HSE06+D3 run on carbon ditelluride (Pbcn) finished: density = 3.825 g/cm³, mean distance to the nearest neighbour = 1.896 Å, lattice constant a = 6.621 Å, lattice constant b = 8.590 Å, lattice constant c = 8.157 Å, mean distance from the Te site to its first shell of neighbours = 1.896 Å
r2SCAN meta-GGA run on Y3Co (Cmcm) finished: density = 5.136 g/cm³, mean distance to the nearest neighbour = 2.752 Å, lattice constant a = 3.661 Å, lattice constant b = 12.17 Å, lattice constant c = 9.454 Å, mean distance from the Co site to its 6 nearest neighbours = 2.770 Å
GGA-PBEsol run on Au1 Br2 Cs1 (P4/nmm) finished: density = 6.036 g/cm³, mean distance to the nearest neighbour = 2.886 Å, lattice constant a = 5.141 Å, lattice constant c = 10.19 Å, mean distance from the Au site to its 5 nearest neighbours = 2.770 Å
r2SCAN meta-GGA run on Ca2 N5 Zr2 (P4/mmm) finished: density = 3.985 g/cm³, mean distance to the nearest neighbour = 2.224 Å, lattice constant a = 4.006 Å, lattice constant c = 8.639 Å, mean distance from the Ca site to its first shell of neighbours = 3.103 Å
r2SCAN meta-GGA run on Ag3 La2 Sn6 (I4mm) finished: density = 7.614 g/cm³, mean distance to the nearest neighbour = 2.889 Å, lattice constant a = 4.562 Å, lattice constant c = 27.53 Å, mean distance from the Ag site to its first shell of neighbours = 2.786 Å
r2SCAN meta-GGA run on Cu5 Ni1 Zn2 (Pmmm) finished: density = 8.931 g/cm³, mean distance to the nearest neighbour = 2.525 Å, lattice constant a = 2.564 Å, lattice constant b = 5.074 Å, lattice constant c = 7.248 Å, mean distance from the Zn site to its 12 nearest neighbours = 2.555 Å
r2SCAN meta-GGA run on MnCo2 (Fd-3m) finished: density = 7.822 g/cm³, mean distance to the nearest neighbour = 2.485 Å, lattice constant a = 6.645 Å, mean distance from the Mn site to its 16 nearest neighbours = 2.786 Å
GGA-PBEsol run on Fe1 Mn1 Mo1 Zn1 (F-43m) finished: density = 9.316 g/cm³, mean distance to the nearest neighbour = 2.507 Å, lattice constant a = 5.789 Å, mean distance from the Zn site to its 8 nearest neighbours = 2.507 Å
r2SCAN meta-GGA run on As1 P2 Sb1 Y4 (Imma), Imma configuration, 46% heteroatomic pairs finished: density = 5.095 g/cm³, mean distance to the nearest neighbour = 2.882 Å, lattice constant a = 8.246 Å, lattice constant b = 8.295 Å, lattice constant c = 11.71 Å
r2SCAN meta-GGA run on Cd2Hg2SSe2Te (Amm2) finished: density = 6.557 g/cm³, mean distance to the nearest neighbour = 2.639 Å, lattice constant a = 4.394 Å, lattice constant b = 8.804 Å, lattice constant c = 12.35 Å, mean distance from the Hg site to its 4 nearest neighbours = 2.702 Å
r2SCAN meta-GGA run on Al1 Ir1 Li1 Nb1 (P4_2/mmc) finished: density = 9.024 g/cm³, mean distance to the nearest neighbour = 2.672 Å
GGA-PBEsol run on TiCo2PdSi4 (Pm) finished: density = 6.197 g/cm³, mean distance to the nearest neighbour = 2.326 Å, lattice constant a = 5.901 Å, lattice constant b = 2.873 Å, lattice constant c = 6.225 Å, β of the conventional cell = 102.5 °
r2SCAN meta-GGA run on La2 O2 Y1 (I4/mmm) finished: density = 4.495 g/cm³, mean distance to the nearest neighbour = 2.703 Å, lattice constant a = 4.051 Å, lattice constant c = 17.95 Å, mean distance from the Y site to its 20 nearest neighbours = 4.517 Å
HSE06 hybrid DFT run on Cd1 H1 Li1 Se1 (R-3m) finished: density = 4.326 g/cm³, mean distance to the nearest neighbour = 2.226 Å, lattice constant a = 4.071 Å, lattice constant c = 31.99 Å, mean distance from the Cd site to its first shell of neighbours = 1.800 Å
r2SCAN meta-GGA run on Sn2GeSiN4 (I-42m) finished: density = 6.106 g/cm³, mean distance to the nearest neighbour = 1.941 Å, lattice constant a = 4.316 Å, lattice constant c = 11.51 Å, mean distance from the Sn site to its 4 nearest neighbours = 2.428 Å
r2SCAN meta-GGA run on Ag1 Mg1 Se4 Zn2 (Ama2) finished: density = 4.918 g/cm³, mean distance to the nearest neighbour = 2.471 Å, lattice constant a = 8.111 Å, lattice constant b = 8.292 Å, lattice constant c = 11.62 Å
r2SCAN meta-GGA run on F6 I1 Rb1 (R-3m) finished: density = 3.699 g/cm³, mean distance to the nearest neighbour = 2.140 Å, lattice constant a = 5.657 Å, lattice constant c = 15.86 Å, mean distance from the Rb site to its 12 nearest neighbours = 3.188 Å
GGA-PBEsol run on cubic barium stannate (Pm-3m) finished: density = 7.193 g/cm³, mean distance to the nearest neighbour = 2.233 Å, lattice constant a = 4.125 Å, mean distance from the Sn site to its 6 nearest neighbours = 2.063 Å [lab value: density 7.232 g/cm³ (perovskite type, X-ray cell volume), a = 4.115 Å (cubic perovskite)]
HSE06 hybrid DFT run on double perovskite Ba2ZnUO6 finished: density = 7.579 g/cm³, mean distance to the nearest neighbour = 2.250 Å, lattice constant a = 8.391 Å, mean distance from the Zn site to its 6 nearest neighbours = 2.134 Å [lab value: a = 8.397 Å (experimental value quoted from Galasso)]
GGA-PBEsol run on Ca1 Cu2 Se3 Si1 Te1 (Ama2) finished: density = 4.926 g/cm³, mean distance to the nearest neighbour = 2.407 Å, lattice constant a = 8.906 Å, lattice constant b = 8.355 Å, lattice constant c = 10.14 Å
HSE06 hybrid DFT run on Al4 Ga2 P3 Sb3 (P-4m2), P-4m2 configuration, 44% heteroatomic pairs finished: density = 3.986 g/cm³, mean distance to the nearest neighbour = 2.471 Å, lattice constant a = 4.101 Å, lattice constant c = 17.47 Å
r2SCAN meta-GGA run on Co1 Ga1 Nb6 (Pm-3) finished: density = 8.541 g/cm³, mean distance to the nearest neighbour = 2.581 Å, lattice constant a = 5.109 Å, mean distance from the Ga site to its 12 nearest neighbours = 2.871 Å
r2SCAN meta-GGA run on In2 S1 Sn1 (Pmn2_1) finished: density = 5.081 g/cm³, mean distance to the nearest neighbour = 2.668 Å, lattice constant a = 4.649 Å, lattice constant b = 8.866 Å, lattice constant c = 6.033 Å, mean distance from the S site to its 4 nearest neighbours = 2.684 Å
GGA-PBEsol run on Ag1 Ni3 Pt2 (Cm) finished: density = 14.16 g/cm³, mean distance to the nearest neighbour = 2.544 Å, lattice constant a = 13.55 Å, lattice constant b = 2.687 Å, lattice constant c = 4.609 Å, β of the conventional cell = 109.6 °
GGA-PBEsol run on Cs2NaVClF5 (I4mm), spins alternating (101) planes finished: density = 4.160 g/cm³, mean distance to the nearest neighbour = 2.264 Å
HSE06 hybrid DFT run on Mg1 O4 Y2 (Cmce) finished: density = 5.187 g/cm³, mean distance to the nearest neighbour = 2.058 Å, lattice constant a = 5.344 Å, lattice constant b = 11.53 Å, lattice constant c = 5.531 Å, mean distance from the Y site to its 8 nearest neighbours = 2.496 Å
r2SCAN meta-GGA run on Mo3 Nb1 (Immm) finished: density = 9.786 g/cm³, mean distance to the nearest neighbour = 2.739 Å, lattice constant a = 3.185 Å, lattice constant b = 4.502 Å, lattice constant c = 18.02 Å, mean distance from the Nb site to its 8 nearest neighbours = 2.765 Å
r2SCAN meta-GGA run on C2 Si13 Sn1 (P-42m) finished: density = 2.936 g/cm³, mean distance to the nearest neighbour = 2.150 Å, lattice constant a = 5.254 Å, lattice constant c = 10.40 Å, mean distance from the C site to its 4 nearest neighbours = 2.023 Å
HSE06 hybrid DFT run on F4 Nb3 O8 V1 (Pmm2) finished: density = 3.812 g/cm³, mean distance to the nearest neighbour = 1.851 Å, lattice constant a = 5.637 Å, lattice constant b = 7.353 Å, lattice constant c = 5.608 Å, mean distance from the V site to its 6 nearest neighbours = 1.954 Å
r2SCAN meta-GGA run on Ta5 W1 (P-3m1) finished: density = 17.05 g/cm³, mean distance to the nearest neighbour = 2.827 Å, lattice constant a = 4.641 Å, lattice constant c = 5.686 Å, mean distance from the W site to its 8 nearest neighbours = 2.831 Å
GGA-PBEsol run on Au1 Mn1 S2 (P2/c) finished: density = 8.029 g/cm³, mean distance to the nearest neighbour = 2.282 Å, lattice constant a = 7.078 Å, lattice constant b = 3.252 Å, lattice constant c = 5.729 Å, β of the conventional cell = 97.53 °
GGA-PBEsol run on Co1 In2 Ni3 (Cm) finished: density = 9.514 g/cm³, mean distance to the nearest neighbour = 2.518 Å, lattice constant a = 11.58 Å, lattice constant b = 3.744 Å, lattice constant c = 7.485 Å, β of the conventional cell = 91.64 °